Simulation summary

Task: estimate the r2SCAN+rVV10 result for TiTaRuNi3 in R3m (remark: doubtful: it includes the strain energy of another functional's geometry).
Answer: formation energy from the elements -0.3 eV per atom

Q: What does DFT-LDA give for Co4Al4GaGe in P-3m1 (2 + 2 superlattice)?
A: The DOS within ~0.4 eV of EF is 0.675 states/eV per atom.

Q: What does r2SCAN meta-GGA give for GeIrP in Pmn2_1?
A: The unit-cell edge length a is 2.906 angstrom, the b-axis length is 5.390 angstrom, the unit cell dimension c is 6.105 angstrom, the volumetric mass density is 10.27 g/cm3, the ⟨dNN⟩ is 2.360 angstrom and the mean bond length at the Ge site for 6-fold coordination is 2.631 angstrom.

Task: estimate the DFT (PBEsol) result for InSb2 in P6/mmm.
Answer: cell volume per atom 27 Å³/atom

Q: What does r2SCAN meta-GGA give for MoFePt2 in P4/mmm?
A: The magnetic moment is 0.9 μ_B/atom.

Task: estimate the BEEF-vdW result for NiZr4 in I4/m.
Answer: theoretical Eg 0.0 eV

Q: What does r2SCAN+rVV10 give for Co2NiZr2 in Immm?
A: The DOS within ~0.4 eV of EF is 1.081 states/eV per atom.

Q: What does EAM (force field) give for WPtAl in P4/nmm?
A: The cell volume per atom is 16 Å³/atom.

Task: estimate the r2SCAN meta-GGA result for molybdenum(VI) oxide in P6_3.
Answer: formation energy from the elements -2.1 eV per atom
Experimentally, MoO3 (Pnma) has a formation enthalpy of -174 kcal/mol (298 K).

Task: estimate the r2SCAN meta-GGA result for AgCoCu4 in Amm2 (1 + 1 superlattice).
Answer: DOS within ~0.4 eV of EF 0.408 states/eV per atom, spin polarisation in the vicinity of the Fermi level -27.76 % and largest local magnetic moment (spin contribution) 1.806 μ_B

Q: What does TM give for titanium monosulfide in P-6m2?
A: The cell volume per atom is 15 Å³/atom.
As measured, TiS (R-3m) has a volume of 14.86 Å³/atom (diffraction).

Q: What does LDA+U+SOC give for dysprosium trihydride in P6_3/mmc?
A: The DOS within ~0.4 eV of EF is 0.045 states/eV per atom, the largest local magnetic moment (spin contribution) is 4.844 μ_B and the largest orbital moment magnitude on any atom is 3.902 μ_B.

Task: estimate the HSE06 hybrid DFT result for Ba2La2Cu2Se3S3 in Pm (1 + 1 superlattice).
Answer: volumetric mass density 5.023 g/cm3, ⟨dNN⟩ 2.726 angstrom, unit-cell edge length a 8.974 angstrom, b-axis length 4.203 angstrom, unit cell dimension c 9.094 angstrom and β (conventional cell) 102.5 °

Task: estimate the MS-PBEl result for Ba4PdPtSr6 in Pmmm (1 + 1 superlattice) (remark: doubtful: it includes the strain energy of another functional's geometry).
Answer: formation energy from the elements -0.2 eV per atom

Task: estimate the SevenNet-0 (machine-learned potential) result for BaMg2AuZn in I4mm (remark: doubtful: it relaxed to a cell whose proportions differ from the given one's by over 8%).
Answer: cell volume per atom 27 Å³/atom

Q: What does DD-PBE0 give for Ag2Cd2CsRbSe4 in P-4m2 (1 + 1 superlattice)?
A: The theoretical Eg is 1.6 eV.

Q: What does r2SCAN+D3(BJ) give for a two-dimensional (2D) nanosheet of CaIMgSb (two layers, turned 180°, I over I)?
A: The adhesion energy between the two layers is 0.111 J m-2.

Task: estimate the DFT (PBEsol) result for GeIr2Nb2Si in P-6m2.
Answer: compression modulus 252 GPa

Task: estimate the HSE12 result for β-AuTi3.
Answer: theoretical Eg 0.0 eV
Measurements on it find a band gap of 0 eV (A15, a metal, no gap).

Task: estimate the HSE06 hybrid DFT result for SnTe2Zn in R-3m (1 + 1 superlattice).
Answer: theoretical Eg 0.0 eV

Q: What does TASK give for chalcopyrite CuBSe2 in I-42d?
A: The median photon energy of the optical transitions is 6.020 eV.

Task: estimate the DFT (PBEsol) result for Co3Ge4PtZr2 in P-4m2.
Answer: formation energy from the elements -0.6 eV per atom

Task: estimate the DFT (PBEsol) result for Pd in Im-3m.
Answer: DOS within ~0.4 eV of EF 1.239 states/eV per atom

Task: estimate the HSE06 hybrid DFT result for Ga3IrRh2 in P4/mmm.
Answer: theoretical Eg 0.0 eV

Task: estimate the PBEsol+DMFT result for LaYMnRh2 in Pmmm (1 + 1 superlattice).
Answer: maximum long-time d-shell magnetic moment in the paramagnetic phase 3.896 μ_B and maximum short-time (τ = 0) d-shell moment 3.999 μ_B

Q: What does mBEEF give for TaZn3 in P-6m2 (remark: doubtful: it includes the strain energy of another functional's geometry)?
A: The formation energy from the elements is 0.1 eV per atom.

Q: What does rSCAN give for BO4W in I-4 (remark: doubtful: it includes the strain energy of another functional's geometry)?
A: The formation energy from the elements is -2.1 eV per atom.

Q: What does DFT (PBEsol) give for CoIrPt2Cu2 in C2/m (1 + 1 superlattice)?
A: The cell volume per atom is 13 Å³/atom.

Task: estimate the HSE06 hybrid DFT result for tantalum nitride in P6_3/mmc.
Answer: cell volume per atom 10 Å³/atom
When TaN (P63/mmc) is measured, the volume is 9.89 Å³/atom (diffraction).

Task: estimate the MACE-MPA-0 (machine-learned potential) result for Cu2PdAuSn2 in P4/nmm (2 + 2 superlattice).
Answer: cell volume per atom 18 Å³/atom

Task: estimate the mBEEF result for Hf3Se2Te4Ti3 in R32 (1 + 1 superlattice).
Answer: DOS within ~0.4 eV of EF 0.307 states/eV per atom

Q: What does r2SCAN meta-GGA give for RhPt2AlGa in Cmmm (2 + 2 superlattice)?
A: The mean bond length at the Ga site for 13-fold coordination is 2.737 angstrom.